{"formula": "LaCo₃", "sg": "C2/m, no. 12", "xc": "r2SCAN meta-GGA", "formation enthalpy [eV/atom]": 0.1}
{"formula": "Na3VO4", "sg": "I-43m", "observed": "Na3VO4 (phase not stated): formation enthalpy -420 kcal/mol (298 K)", "xc": "r2SCAN meta-GGA", "formation enthalpy [eV/atom]": -2.3}
{"formula": "NaTaO3", "sg": "R-3", "observed": "NaTaO3 (orthorhombic perovskite, Pnma): formation enthalpy -1378 kJ/mol (powder, 298 K, oxide melt solution calorimetry with thermochemical cycle)", "xc": "r2SCAN meta-GGA", "formation enthalpy [eV/atom]": -2.9}
{"formula": "GeS", "sg": "Pca2₁, no. 29", "observed": "GeS (Pnma): formation enthalpy -69 kJ/mol (298 K)", "xc": "vdW-DF3-opt2", "formation enthalpy [eV/atom]": -0.3}
{"formula": "TaWSi₄", "sg": "P6₂22, no. 180", "case": "without spin polarization", "xc": "r2SCAN meta-GGA", "formation enthalpy [eV/atom]": -0.3}
{"formula": "double perovskite Ba₂CoWO₆", "xc": "r²SCAN+U", "formation enthalpy [eV/atom]": -2.6}
{"formula": "KSrBi₂O₆", "sg": "R3, no. 146", "xc": "r2SCAN meta-GGA", "formation enthalpy [eV/atom]": -1.6}
{"formula": "InOCl", "sg": "P4/nmm, no. 129", "xc": "HSE06+D3", "formation enthalpy [eV/atom]": -1.4}
{"formula": "NaIn₂Cl₃", "sg": "Cmmm, no. 65", "xc": "r²SCAN+rVV10", "formation enthalpy [eV/atom]": -1.4}
{"formula": "KAs₄O₆Cl", "sg": "P6/mmm, no. 191", "xc": "vdW-DF3-opt2", "formation enthalpy [eV/atom]": -1.4}
{"formula": "α-GeTe", "sg": "R3m", "observed": "formation enthalpy -32.64 kJ/mol, or -0.16912 eV/atom (298 K)", "xc": "r²SCAN+rVV10", "formation enthalpy [eV/atom]": 0.0}
{"formula": "SmSF", "sg": "P4/nmm, no. 129", "xc": "r2SCAN meta-GGA", "formation enthalpy [eV/atom]": -3.4}
{"formula": "WRe2AlSi", "sg": "I4mm", "xc": "r2SCAN meta-GGA", "formation enthalpy [eV/atom]": -0.3}
{"formula": "Zr₂Nb₃Si₃", "sg": "P6₃/mcm, no. 193", "xc": "r2SCAN meta-GGA", "formation enthalpy [eV/atom]": -0.6}
{"formula": "NaNi₃O₆", "sg": "Cmcm, no. 63", "xc": "r²SCAN+U", "formation enthalpy [eV/atom]": -1.0}
{"formula": "Zn₄B₆O₁₃", "sg": "I4̄3m, no. 217", "xc": "r2SCAN meta-GGA", "formation enthalpy [eV/atom]": -2.3}
{"formula": "RbKCuP", "sg": "P2₁/m, no. 11", "xc": "r²SCAN+rVV10", "formation enthalpy [eV/atom]": -0.4}
{"formula": "IrCu₄Zn", "sg": "Cmmm, no. 65", "xc": "r2SCAN meta-GGA", "formation enthalpy [eV/atom]": 0.0}
{"formula": "leiteite (ZnAs₂O₄)", "xc": "r²SCAN+D4", "formation enthalpy [eV/atom]": -1.4}
{"formula": "LaCo₂GeSi", "sg": "I4mm, no. 107", "xc": "r2SCAN meta-GGA", "formation enthalpy [eV/atom]": -0.6}
{"formula": "ordered K₀.₅Na₀.₅ZnP", "sg": "P3̄m1, no. 164", "xc": "r²SCAN+rVV10", "formation enthalpy [eV/atom]": -0.6}
{"formula": "D022 HfGa₃", "sg": "I4/mmm, no. 139", "observed": "formation enthalpy -169.6 kJ/mol (298 K, direct synthesis calorimetry)", "xc": "r2SCAN meta-GGA", "formation enthalpy [eV/atom]": -0.4}
{"formula": "BaNi₂Si₂", "sg": "I4/mmm, no. 139", "xc": "r2SCAN meta-GGA", "formation enthalpy [eV/atom]": -0.5}
{"formula": "Heusler Rh₂MnGe", "sg": "Fm3̄m, no. 225", "xc": "r2SCAN meta-GGA", "formation enthalpy [eV/atom]": -0.6}
{"formula": "r-BN", "sg": "R3m", "observed": "formation enthalpy -247.6 kJ/mol (r-BN (rhombohedral), 298 K, derived from measured w-BN to r-BN transformation enthalpy, transformation enthalpy calorimetry)", "xc": "HSE06+D3", "formation enthalpy [eV/atom]": -1.4}
{"formula": "BaMgSi", "sg": "P4/nmm", "xc": "r²SCAN+rVV10", "formation enthalpy [eV/atom]": -0.5}
{"formula": "Li₃SbSe₄", "sg": "P4̄3m, no. 215", "xc": "r²SCAN+rVV10", "formation enthalpy [eV/atom]": -0.8}
{"formula": "Ti₂Pd₂In", "sg": "P4/mbm, no. 127", "xc": "GGA-PBE", "formation enthalpy [eV/atom]": -0.5}
{"formula": "Y₃Ni₂Rh₂I", "sg": "P6̄m2, no. 187", "xc": "r²SCAN+rVV10", "formation enthalpy [eV/atom]": -0.7}
{"formula": "PbThBr₆", "sg": "P6̄, no. 174", "xc": "r²SCAN+rVV10", "formation enthalpy [eV/atom]": -1.6}
{"formula": "LuGa₃", "sg": "Pm3̄m, no. 221", "observed": "formation enthalpy -209 kJ/mol (high-temperature direct synthesis calorimetry)", "xc": "GGA-PBE", "formation enthalpy [eV/atom]": -0.5}
{"formula": "CaCuAl₉", "sg": "P4/nmm, no. 129", "case": "without spin polarization", "xc": "r2SCAN meta-GGA", "formation enthalpy [eV/atom]": -0.1}